Simulation summary

Ti6PtGe2 (P-62m), neutral Ti-on-Ge antisite, 27-atom cell, from the pure elements by r²SCAN => formation energy E<sub>f</sub> 2.30 eV
scandium monosulfide (No. 194) by r²SCAN => V/N 18.0 Å³ per atom; vs experiment: ScS (Fm-3m): volume 17.23 Å³/atom (diffraction)
lithium metasilicate(110) surface (No. 36), 9.3 Å film by GGA-PBEsol => E<sub>surf</sub> 0.97 J/m²
CaCuF<sub>5</sub> (No. 15), Ca-site Y (Y<sub>Ca</sub>), 1 in 4 by HSE (remark: not the ground state) => computed largest energy gap near the Fermi level 3.686 eV, computed HOMO-LUMO gap 0.795 eV, total magnetic moment per cell 7 Bohr magnetons, largest atomic spin magnetic moment 1.317 Bohr magnetons